First-principles data

r2SCAN gives Ga$_{5}$NP$_{3}$As (11$\bar{2}$0) (space group R3m) (5.6 Å film) an EA of 4.69 eV. HISS predicts that Mn$_{2}$MoB$_{4}$ (100) (space group Immm) (6.0 Å film) (remark: doubtful) has a WF of 4.91 eV. HSE06 gives Cd$_{2}$Rb$_{2}$SSe$_{2}$ (110) (space group C2/m) (4.1 Å film) an average nearest-neighbor distance of 2.661 Å, a z$_{max}$ − z$_{min}$ of the slab's atomic positions of 2.804 Å and a shortest interatomic distance d$_{min}$ of 2.363 Å. HSE06 gives Zn$_{2}$AgLa (001) (space group Pnma) (15.3 Å film) a calculated band gap E$_{g}$ of 0.00 eV. HSE06 predicts that UNaK$_{2}$Cl$_{6}$ (space group Fm$\bar{3}$m) has a calculated band gap E$_{g}$ of 2.12 eV. r2SCAN predicts that orthorhombic In₄AlGaAs₂Sb₄ (space group C222, no. 21) has a formation energy from the elements of 0.01 eV atom⁻¹. In the lab, SnO2 (P42/mnm) shows a band gap of 3.6 eV (n-type). HSE06 predicts that the (101) surface of rutile SnO2 (space group P42/mnm) (10.7 Å film) has a calculated band gap E$_{g}$ of 2.27 eV. SevenNet-l3i5 (machine-learned potential) gives a neutral La-on-In antisite in LaAg3In2 (space group P63/mmc) (36-atom cell, from the pure elements) a formation energy of 0.13 eV. AM05 predicts that Al$_{11}$Cu (100) (space group C2/m) (21.7 Å film) (remark: doubtful: it includes the strain energy of another functional's geometry) has a γ$_{surf}$ of 0.99 J/m2. PET-OMAD-S (machine-learned potential) gives MgCaSrAsSb (space group Cmc2$_{1}$) a V/N of 28.7 A^3/atom. r2SCAN+D3(BJ) predicts that In$_{2}$La$_{4}$O (100) (space group I4/mmm) (4.9 Å film) has a WF of 2.54 eV. vdW-DF-cx predicts that Bi$_{5}$Au$_{3}$Sb (10$\bar{1}$0) (space group P31m) (11.7 Å film) has a near-Fermi-level density of states (DOS, window half-width ≈ 0.2 eV) of 0.504 states/eV per atom. In the lab, In0.75Ga0.25P (P63mc) shows a band gap of 1.6 eV (nanostructure, 10 K, photoluminescence assigned to band-to-band emission). r2SCAN gives GaIn$_{3}$P$_{4}$ (space group Pm) a calculated widest band gap in the vicinity of the Fermi level of 1.066 eV and a calculated E$_{gap}$ (HOMO-LUMO) of 1.066 eV. Experiment gives undoped PbS0.5Se0.5 (alloy, Fm-3m) a band gap of 0.33 eV (300 K). HSE06 gives Cl incorporated on the S sublattice in Pb$_{2}$SSe (space group P4mm) (1 in 8) a calculated widest band gap in the vicinity of the Fermi level of 0.335 eV and a calculated E$_{gap}$ (HOMO-LUMO) of 0.000 eV. SevenNet-l3i5 (machine-learned potential) predicts that Cd$_{2}$Pd$_{5}$Ag (space group I4/mmm) has a V/N of 16.7 A^3/atom. HSE06 gives OsRbCsO$_{4}$ (space group I$\bar{4}$) an arithmetic mean of the Voigt and Reuss shear moduli of 3.42 GPa, a Hill Young's modulus E$_{H}$ of 9.50 GPa, a mixing energy relative to Rb$_{2}$OsO$_{4}$ and Cs$_{2}$OsO$_{4}$ in the I$\bar{4}$2m structure of -0.283 meV/atom, a ν$_{VRH}$ of 0.391, a polycrystalline P-wave velocity of 2.171 km s⁻¹ and a speed of sound (shear waves, polycrystal) of 0.920 km s⁻¹.